* cubic neptunium antimonide [Fm-3m]: r2SCAN+rVV10 mean atoms-in-molecules (AIM) basin volume for Np 24.2 Å3, mean atoms-in-molecules (AIM) basin volume for Sb 38.7 Å3
* monoclinic InAu3Mg [Cm]: r2SCAN mean atoms-in-molecules (AIM) basin volume for Mg 5.7 Å3, mean atoms-in-molecules (AIM) basin volume for Au 22.8 Å3, mean atoms-in-molecules (AIM) basin volume for In 17.8 Å3
* CaZnF4 [I41/a]: r2SCAN m_e* 0.58 m₀
* triclinic Sr2Sn(Se4)(OH)6·6H2O [P-1]: r2SCAN+rVV10 hole mass 7° off [110] 1.1 m₀, hole mass 14° off [1−10] 4.2 m₀, valence-band hole effective mass at an angle of 2° to the reciprocal axis c* 46 m₀
* tetragonal Sn8Au5Pd [I-4]: r2SCAN density of states at the Fermi level 0.38 per eV per atom
* monoclinic Ac2OC2N4 [C2/c]: r2SCAN shifted to the HSE06 gap n_∞ 2.01, ion-clamped dielectric constant 4.05, real part of the complex refractive index at 589 nm 2.05, static electronic birefringence 0.311, 589 nm birefringence 0.340, constringence 34
* tetragonal Cu3NiLa2As4 [P-4m2]: r2SCAN Cu 3d-band center vs. E_F (occupied states) -3.67 eV, n(As 4s) per atom summed over filled states 1.6, As 4s-band center vs. E_F (occupied states) -11.56 eV, n(As 4p) per atom summed over filled states 3.8, As 4p-band center vs. E_F (occupied states) -3.92 eV
* α-NaMnO2 [C2/m]: HSE06 magnitude of the largest Mn magnetic moment within atomic spheres 3.32 Bohr magnetons [lab value: ordered moment 2.92 μB (for Mn, neutron powder diffraction)]
* Ca2Ni4GeSb3 [P-4m2], 121Sb Mössbauer spectrum: r2SCAN ⟨δ⟩ relative to InSb 1.78 mm/s
* orthorhombic Ni7Y2P4 [Pmn2_1]: r2SCAN theoretical E_gap 0.0 eV
* orthorhombic Mn5Ge [Cmmm]: r2SCAN mean atoms-in-molecules (AIM) basin volume for Mn 13.1 Å3, mean atoms-in-molecules (AIM) basin volume for Ge 18.0 Å3
* InSI [Pmmn]: r2SCAN+rVV10 shifted to the HSE06 gap n_∞ 2.41, ion-clamped dielectric constant 5.80, real part of the complex refractive index at 589 nm 2.58, static electronic birefringence 0.074, 589 nm birefringence 0.084, direct absorption onset at α = 1 μm⁻¹ 2.91 eV
* Sc2Te3 [C2/c]: r2SCAN+rVV10 stiffness coefficient c46 7.1 GPa
* orthorhombic Al6ScY5 [Immm]: r2SCAN bulk elastic modulus 68 GPa
* orthorhombic In4ZnBa [Cmcm]: r2SCAN spectral width of the hyperbolic regime 0.00 eV, ⟨ε_2^inter⟩ (800–2500 nm) 59
* trigonal Al2Co3Hf [P-3m1]: r2SCAN first-neighbor distance r(Co–Al) 2.44 Å, first-neighbor distance r(Hf–Co) 2.57 Å
* Li4Ce3YSe8 [R-3m]: r2SCAN VBM offset between the two spin channels 1.36 eV, energy of the other spin channel's band edge above the conduction band minimum 0.15 eV
* MgRuB [Fddd]: r2SCAN mean Bader charge on magnesium atoms 1.56 e, mean Bader charge on ruthenium atoms -0.92 e, mean Bader charge on boron atoms -0.64 e
* Ti3Co4Ga [R-3m]: r2SCAN lightness (L*) 79, a* coordinate in CIELAB color space 0.00, CIE b* 0.00, CIELAB chroma C* 0.00
* PmCrWO6 [P-31c]: HSE06 (remark: 4f levels left out) theoretical E_gap 3.7 eV
* Rb3Ag2CaBr9 [P-3m1]: r2SCAN+rVV10 orbital-resolved DOS at E_F for Ag 4d (eV⁻¹ per Ag atom) 0.56, orbital-resolved DOS at E_F for Ca 3d (eV⁻¹ per Ca atom) 0.077, orbital-resolved DOS at E_F for Br 4p (eV⁻¹ per Br atom) 0.29
* orthorhombic Sr4AsNTe [Cmcm]: r2SCAN+rVV10 n(As 4s) per atom summed over filled states 1.8, centroid of the occupied As 4s PDOS (E_VBM = 0) -9.51 eV, n(As 4p) per atom summed over filled states 4.9, centroid of the occupied As 4p PDOS (E_VBM = 0) -1.43 eV, n(N 2p) per atom summed over filled states 4.9, centroid of the occupied N 2p PDOS (E_VBM = 0) -1.29 eV
* monoclinic Sn2RuLa2 [C2/m]: r2SCAN n(La 5d) per atom summed over filled states 2.1, La 5d-band center vs. E_F (occupied states) -1.77 eV, n(La 4f) per atom summed over filled states 0.1, La 4f-band center vs. E_F (occupied states) -1.31 eV, n(Ru 4d) per atom summed over filled states 7.5, Ru 4d-band center vs. E_F (occupied states) -1.71 eV
* orthorhombic PtRh2Mg5 [Pbam]: r2SCAN absorption cross section per unit volume of a small sphere in water from 400 to 700 nm 18 μm²/μm³, absorption cross section per unit volume of a small sphere in water from 700 to 1350 nm 5.9 μm²/μm³